First-principles data

When GaAlCoIr₂FeMn₂ (P4̄m2, #115) (2/2 superlattice) is calculated with DFT-r2SCAN, the largest on-site spin moment is 3.514 μB.
When xenotime-type dysprosium arsenate is calculated with PBEsol+U, the largest on-site spin moment is 4.926 μB.
We ran DFT-HSE06 on KFe₂Se₂ (I4/mmm, #139) and found that its largest on-site spin moment is 3.239 μB.
We ran DFT-HSE06 on Ta₂GdLaO₈ (P2, #3) (1/1 superlattice) and found that its largest on-site spin moment is 6.845 μB.
When PtMnSe₂S₂ (Cm, #8) (1/1 superlattice) is calculated with DFT (LDA) (remark: doubtful: it relaxed to a cell whose proportions differ from the given one's by over 8%), the largest on-site spin moment is 2.347 μB.
When VSnO4 (Cmmm) (1 + 1 superlattice) is calculated with DFT-HSE06, the largest on-site spin moment is 0.881 μB.
We ran DSH on gadolinium indate (P3m1, #156) (1/1 superlattice) and found that its largest on-site spin moment is 6.923 μB.
When CdMnCs₂Br₆ (P3̄m1, #164) (1/1 superlattice) is calculated with DFT-r2SCAN, the largest on-site spin moment is 4.611 μB.
We ran MVS on Y2FeAu (P4/mmm) (remark: doubtful) and found that its largest on-site spin moment is 2.681 μB.
When Cs2MoI3Br3 (P-3m1) (2 + 2 superlattice) is calculated with DFT-HSE06, the largest on-site spin moment is 1.798 μB.
When a 2D slab of chromium sulfide chloride (two monolayers in the same orientation, chlorine above chromium) is calculated with LDA (VWN), the largest on-site spin moment is 2.796 μB.
We ran DFT-r2SCAN on MnMgSe₂ (P4/mmm, #123) (1/1 superlattice) (remark: not the ground state) and found that its largest on-site spin moment is 4.629 μB.
We ran DFT-r2SCAN on AuCuNi₆ (P2/c, #13) (2/2 superlattice) (remark: doubtful: differences from other cells or methods may come from unequal k-meshes, smearings or other settings) and found that its largest on-site spin moment is 0.708 μB.
When ErPS₄ (I4₁/amd, #141) is calculated with PBEsol+U, the largest on-site spin moment is 2.949 μB.
Measurements on AuCeGe (P63mc) find an ordered moment of 1.05 μB (for Ce, 1.5 K, neutron powder diffraction). We ran DFT-HSE06 on AuCeGe (P6₃mc, #186) and found that its largest on-site spin moment is 0.987 μB.
We ran DFT-PBEsol on ZnMnSr₂O₂S₂ (P3m1, #156) and found that its largest on-site spin moment is 4.199 μB and its median of the optical transition energies is 6.282 eV.